Simulation summary

DFT-r2SCAN gives Li₃TaO₄ (lithium orthotantalate) in Pmn2₁ a calculated widest gap near the Fermi level of 6.018 eV and a calculated gap between filled and empty levels of 6.018 eV. Experiment gives Li3TaO4 (alloy, Fm-3m) a band gap of 4.65 eV. DFT-PBEsol gives a substitutional Ta impurity at the Hf site (Ta_Hf) (site 1 of 2) in HfZrN₂ in P-3m1 (Ta doping level: 11.1%) a lattice constant a of 3.192 Å, a lattice constant c of 15.65 Å, a mean distance from the doped site to its 6 nearest neighbours of 2.245 Å and a change in volume per atom of -0.464 %. DFT-r2SCAN predicts that a Cd₂ZnSeTe₂(0 1 0) slab in Imm2 (film 4.4 angstroms in thickness) has a mean distance to the nearest neighbour of 2.607 Å, a distance between the film's outermost nuclei of 3.571 Å and a shortest distance between two atoms of 2.497 Å. revPBE gives a sheet of SiP an ionization potential of 5.67 eV. r²SCAN+D3(BJ) gives Ga3Al9O16N2 in P1 (middle pair) (remark: doubtful: it includes the strain energy of another functional's geometry) an interaction energy of the pair (negative for attraction) of 0.179 eV. SevenNet-l3i5 (machine-learned potential) gives GaInO₃ in R-3 an energy of formation of -1.67 eV per atom. MACE-MPA-0 (machine-learned potential) gives a neutral Nb-on-Li antisite in ilmenite-type LiNbO3 in R-3 (40-atom cell, from the pure elements) a defect formation energy of 1.83 eV. DFT-r2SCAN gives a substitutional Ge impurity at the Si site (Ge_Si) (site 3 of 4) in Pt₃PdSi₄ in Pm (1/16 substitution) a density of states within about 0.4 eV of the Fermi level of 0.229 states/eV per atom. DFT-PBEsol gives the neutral Ag vacancy (V_Ag) (next to 8 Ag and 4 Zn) in MgAg₆Zn in P4/mmm (32-atom supercell) a density of states within about 0.4 eV of the Fermi level of 0.292 states/eV per atom. HSE06@PBE predicts that WMoSe₃Te in P3m1 has a calculated widest gap near the Fermi level of 0.929 eV and a calculated gap between filled and empty levels of 0.929 eV. PET-MAD-S 1.6 (machine-learned potential) gives a Zr₂Al(1 0 1) slab in I4/mcm (film 8.5 angstroms in thickness) a surface energy of 1.76 J/m². DFT-PBE predicts that neutral antisite Nb on the Sr sublattice (Nb_Sr) (site 1 of 2) in Sr₃Nb₂TiO₉ in P-3m1 (30-atom supercell) has a density of states within about 0.4 eV of the Fermi level of 0.308 states/eV per atom. DFT-PBEsol predicts that L10 CuPd (remark: doubtful) has a density of states within about 0.4 eV of the Fermi level of 0.668 states/eV per atom. PBEsol+D3(BJ)-ATM+SOC gives a 2D slab of rhombohedral tungsten disulfide (number of layers: 1) an ionization potential of 5.50 eV. Experimentally, WS2 (R3m) has an ionisation energy of 5.74 eV (film, 1 layer). TPSS gives a substitutional Mg impurity at the Bi site (Mg_Bi) in Bi₂Sb₂SeTe₅ in P-1 (1/6 substitution) (remark: doubtful: it includes the strain energy of another functional's geometry) a substitution energy of -0.99 eV. r²SCAN+rVV10 predicts that TaMoS₄ in Pmmn has an energy of formation of -1.15 eV per atom. HSE06@PBE gives the (0 1 0) facet of HfZrO₄ (HZO) in P2₁/c (film 7.3 angstroms in thickness) a calculated band gap of 5.60 eV. vdW-DF-cx gives the (010) surface of NiCu2 in Immm (10.6 Å film) a work function of 4.61 eV. DFT-PBEsol gives a substitutional C impurity at the N site (C_N) in Fe₃N (triiron nitride) in P6₃22 (C doping level: 25%) a density of states within about 0.4 eV of the Fermi level of 0.909 states/eV per atom, a spin polarisation near the Fermi level of -32.24 %, a net spin moment of the cell of 22.83 μB and a largest spin moment on one atom of 1.933 μB. PBE+D3(BJ) predicts that InAl₂Ga₃N₆ in Cm has a mean electron mass of 0.19 electron masses. MACE-MPA-0 (machine-learned potential) gives Ta6CN2 in P312 an energy of formation of -0.79 eV per atom. DFT-PBE predicts that a MnFe₂(0 0 1) slab in Fmmm (film 5.9 angstroms in thickness) has a net moment of 1.81 μB per atom. DFT-PBEsol predicts that SnSi in R3m has a density of 4.562 g/cm³, a mean distance to the nearest neighbour of 2.525 Å, a lattice constant a of 4.189 Å, a lattice constant c of 52.73 Å and a mean distance from Si to its 4 nearest neighbours of 2.507 Å. PBEsol+D3 predicts that a neutral Al vacancy (site 3 of 3) in GaAl3O6 in Cm (30-atom cell, from the pure elements) (remark: doubtful: it includes the strain energy of another functional's geometry) has a defect formation energy of 12.73 eV. DFT (LDA) predicts that TaAsBr in R3m has a density of states within about 0.2 eV of the Fermi level of 0.972 states/eV per atom and a mean Fermi velocity of 2.077 10⁵ m/s. PBE+D3(BJ) gives the (11-20) facet of MgSiN₂ (magnesium silicon nitride) in R3m (film 9.3 angstroms in thickness) an ionization potential of 4.76 eV. DFT-PBEsol predicts that the neutral Ge vacancy (V_Ge) in SnGeSi₄ in P-1 (36-atom supercell) has a mean outward shift of the defect site's first shell of neighbours of -0.310 Å and a largest shift of a host atom of 0.562 Å. DFT (LDA) predicts that cubic barium titanate in Pm-3m has a lattice constant a of 3.946 Å, a density of 6.301 g/cm³, a mean distance to the nearest neighbour of 2.137 Å and a mean distance from Ti to its 6 nearest neighbours of 1.973 Å. Experimentally, BaTiO3 (Pm-3m) has a = 3.98 Å (perovskite (E2_1), indexed as cubic perovskite type) and a density of 6 g/cm³ (cubic perovskite, approximate). DFT-PBE gives a CoNiGeSi(0 1 0) slab in Pmc2₁ (film 5.9 angstroms in thickness) a surface energy of 1.94 J/m². rev-vdW-DF2 predicts that the neutral Cd vacancy (V_Cd) in hexagonal CdH₂O₂ (30-atom simulation cell, with respect to the elemental phases) has a defect formation energy of 5.52 eV. DFT-PBE gives the (11-20) facet of ZnSiN₂ (zinc silicon nitride) in R3m (film 6.1 angstroms in thickness) (remark: doubtful: it includes the strain energy of another functional's geometry) a surface energy of 1.01 J/m². PBE+D3(BJ) predicts that the (010) surface of GeSi2N4 in P21/m (5.9 Å film) has an electron affinity of 4.48 eV.